Calculated properties

Q: What does MEAM (force field) give for fluorite-type platinum dialuminide?
A: The average volume per atom is 18 Å^3/atom.
In experiments on it, the volume is 17.20 Å³/atom (diffraction).

Q: What does PET-MAD-S 1.6 (machine-learned potential) give for triclinic ordered Sc0.25In0.25Ga0.5N [P1, triclinic]?
A: The average volume per atom is 13 Å^3/atom.

Q: What does DFT (r2SCAN) give for monoclinic W4Ta3Mo [Pm, monoclinic]?
A: The average volume per atom is 17 Å^3/atom.

Task: estimate the DFT (PBEsol) result for monoclinic Al2GeSiO7 [Cm, monoclinic].
Answer: average volume per atom 11 Å^3/atom

Task: estimate the DFT (PBEsol) result for tetragonal ordered Zn0.5Cd0.5S [P-4m2, tetragonal].
Answer: average volume per atom 22 Å^3/atom

Q: What does PET-OMAD-S (machine-learned potential) give for rhombohedral ordered Zn0.75Cd0.25Te0.75Se0.25 [R3m, rhombohedral]?
A: The average volume per atom is 28 Å^3/atom.

Task: estimate the PET-OMat-S+D3(BJ) (machine-learned potential) result for tetragonal BaCdSbF [P4/nmm, tetragonal].
Answer: average volume per atom 26 Å^3/atom
When it is measured, the volume is 25.53 Å³/atom (200 K, diffraction).

Q: What does MACE-MPA-0 (machine-learned potential) give for tetragonal SrCuNiAs2 [I-4m2, tetragonal]?
A: The average volume per atom is 19 Å^3/atom.

Q: What does DFT (r2SCAN) give for orthorhombic ordered Sn0.5Si0.5O2 [Fmmm, orthorhombic]?
A: The average volume per atom is 23 Å^3/atom.

Task: estimate the SevenNet-0 (machine-learned potential) result for cubic barium tin oxide.
Answer: average volume per atom 15 Å^3/atom
In experiments on it, the volume is 13.87 Å³/atom (diffraction).

Task: estimate the DFT (PBE) result for tetragonal YScN2 [P4/mmm, tetragonal].
Answer: average volume per atom 13 Å^3/atom

Q: What does rigid-ion Morse (force field) give for Li2SiO3 [Cmc21]?
A: The average volume per atom is 10 Å^3/atom.
As measured, it has a volume of 9.84 Å³/atom (diffraction).

Task: estimate the MACE-MPA-0 (machine-learned potential) result for AlNO4 [P21].
Answer: average volume per atom 12 Å^3/atom

Q: What does SevenNet-0 (machine-learned potential) give for trigonal In2GaAl3P6 [P31m, trigonal]?
A: The average volume per atom is 23 Å^3/atom.

Q: What does DFT (PBEsol) give for ReTe2 [Pa-3]?
A: The average volume per atom is 23 Å^3/atom.

Task: estimate the DFT (PBE) result for trigonal Ta6C2N [P312, trigonal].
Answer: average volume per atom 14 Å^3/atom

Task: estimate the DFT-LDA result for monoclinic ordered Sn0.2Ge0.4Si0.4 [Cm, monoclinic].
Answer: average volume per atom 23 Å^3/atom

Task: estimate the DFT (PBE) result for rhombohedral BFO (remark: not the ground state).
Answer: average volume per atom 12 Å^3/atom
When it is measured, the volume is 12.46 Å³/atom (298 K, diffraction).

Q: What does SevenNet-l3i5 (machine-learned potential) give for rhombohedral BiSb (bismuth antimonide) [R3m, rhombohedral]?
A: The average volume per atom is 35 Å^3/atom.

Q: What does PET-OMat-S (machine-learned potential) give for monoclinic In6As2SbP3 [Cm, monoclinic]?
A: The average volume per atom is 25 Å^3/atom.

Task: estimate the DFT (PBEsol) result for C49 TiSi2 [Cmcm].
Answer: average volume per atom 14 Å^3/atom
Experimentally, TiSi2 (Fddd) has a volume of 14.14 Å³/atom (diffraction).

Task: estimate the MACE-MPA-0 (machine-learned potential) result for TaWN2 [P3m1].
Answer: average volume per atom 12 Å^3/atom

Q: What does DFT (PBE) give for tetragonal ordered In0.5Ga0.5N [P-4m2, tetragonal]?
A: The average volume per atom is 14 Å^3/atom.

Task: estimate the DFT (PBEsol) result for rhombohedral AuCuSn2 [R3, rhombohedral].
Answer: average volume per atom 20 Å^3/atom

Q: What does optB88-vdW give for monoclinic ordered Sn0.5Ge0.5SeS [P2/m, monoclinic]?
A: The average volume per atom is 24 Å^3/atom.

Q: What does PW91 give for CsCl-type YZn?
A: The average volume per atom is 23 Å^3/atom.
When YZn (Pm-3m) is measured, the volume is 22.56 Å³/atom (diffraction).

Task: estimate the DFT-LDA result for trigonal ordered GaSe0.5S0.5 [P-3m1, trigonal].
Answer: average volume per atom 22 Å^3/atom

Task: estimate the DFT-LDA result for Pb [Im-3m].
Answer: average volume per atom 30 Å^3/atom
As measured, Pb (Fm-3m) has a volume of 30.33 Å³/atom (diffraction).

Q: What does DFT (PBE) give for HfB2 [Cmmm]?
A: The average volume per atom is 10 Å^3/atom.
Experimentally, HfB2 (P6/mmm) has a volume of 9.90 Å³/atom (diffraction).

Q: What does r2SCAN+rVV10 give for monoclinic In4AlGaN6 [Cm, monoclinic]?
A: The average volume per atom is 14 Å^3/atom.

Q: What does WC give for Hf4CN3 [Pm-3m]?
A: The average volume per atom is 12 Å^3/atom.

Task: estimate the DFT (PBE) result for cubic ordered Sn0.625Si0.375 [P-43m, cubic].
Answer: average volume per atom 30 Å^3/atom